DFT results

crystal  symmetry  case  functional  remark  result  experiment
cubic CaO₃Si perovskite  Pm3̄m  -  MACE-MPA-0+D3(BJ) (machine-learned potential)  -  lowest optical phonon at the zone centre (negative if imaginary) 238.8 cm⁻¹  -
AgCuPt  P4/nmm  -  HSE  -  calculated band gap 0.00 eV  -
AgAl₂AuO₄  P6̄m2  superlattice period 1 + 1  LAK  -  hole mass (harmonic mean over directions) 0.596 m_e  -
ScRhPt2  P4/mmm  -  TPSS  -  density of states within about 0.2 eV of the Fermi level 0.810 states/eV per atom; mean Fermi velocity 4.309 10⁵ m/s  -
Ge₈Mg₃Zn  R3̄m  -  MACE-MPA-0 (machine-learned potential)  without LO-TO splitting  highest zone-center phonon frequency 223 cm⁻¹  -
CaMo2O4  I41/amd  +3.6% uniaxial strain along [100]  GGA-PBEsol  -  lowest optical phonon at the zone centre (negative if imaginary) -317.4 cm⁻¹  -
N₃PZn₂  Cmc2₁  +2% [100] uniaxial strain  LMBJ  -  calculated band gap 3.87 eV  unstrained N3PZn2 (Cmc21): band gap 3.7 eV (powder, diffuse reflectance)
C₆HfTa₂W₃  P4/mmm  -  GGA-PBEsol  without LO-TO splitting  highest zone-center phonon frequency 695 cm⁻¹  -
AlCCo₂Fe  P4/mmm  -  GGA-PBEsol  -  formation energy -0.28 eV per atom  -
CuLa₂  R3̄m  -  r²SCAN  -  density of states within about 0.2 eV of the Fermi level 1.325 states/eV per atom; mean Fermi velocity 3.131 10⁵ m/s; Drude plasma energy (mean over directions) 4.136 eV; Drude plasma energy (in the basal plane) 3.757 eV; Drude plasma energy (along c) 4.806 eV; resistivity times mean free path, ρλ (mean over directions) 11.32 10⁻¹⁶ Ω m²  -
AlLiO₈Se₂  C2/m  -  r2SCAN+D3(BJ)  doubtful: it includes the strain energy of another functional's geometry  formation energy -1.48 eV per atom  -
VCo3Al2  P4/mmm  +1.2% uniaxial strain along [001]  PET-OMat-S (machine-learned potential)  without LO-TO splitting  highest zone-center phonon frequency 356 cm⁻¹  -